DFT results

We ran PBEsol on Rb2TlGaSe6 (Cm) and found that its mean distance from the Rb site to its first shell of neighbours is 3.726 Å.
We ran r²SCAN on AlLi2Pd (No. 216) (in the unit cell of Li2AgAl) and found that its phonon-limited resistivity at 300 K is 10 μΩ cm.
When F5V (No. 85) (under 1.5 GPa pressure) is calculated with HSE06+D3, the calculated smallest direct gap is 5.377 eV.
We ran PBEsol on Sb3Se2 (No. 166) (-1.2% biaxial strain parallel to (0001)) and found that its density of states within about 0.2 eV of the Fermi level is 0.582 states/eV per atom, its energy relative to the unstrained cell is 1.359 meV/atom and its mean in-plane stress, positive in tension is -0.777 GPa.
We ran PBEsol+D3(BJ) on BaCa4P4Sr (No. 12) (remark: doubtful: it includes the strain energy of another functional's geometry) and found that its energy of mixing from BaCa2P2 and SrCa2P2 in the P-3m1 structure is 6.217 meV/atom.
When zinc-blende ZnSe (F-43m) (+1% uniaxial strain along [110]) is calculated with PBEsol (remark: without LO-TO splitting), the highest zone-center phonon frequency is 210 cm-1. Experiment gives unstrained ZnSe (zinc blende, F-43m) a highest zone-centre phonon of 205 cm⁻¹ (powder, 300 K, Raman scattering).
When As2AuBa2Ni (No. 187) is calculated with r²SCAN (remark: doubtful), the resistivity from phonons at 300 K (along c) is 8371 μΩ cm.
We ran r2SCANh on CdMgS2 (No. 31) and found that its calculated smallest direct gap is 3.102 eV.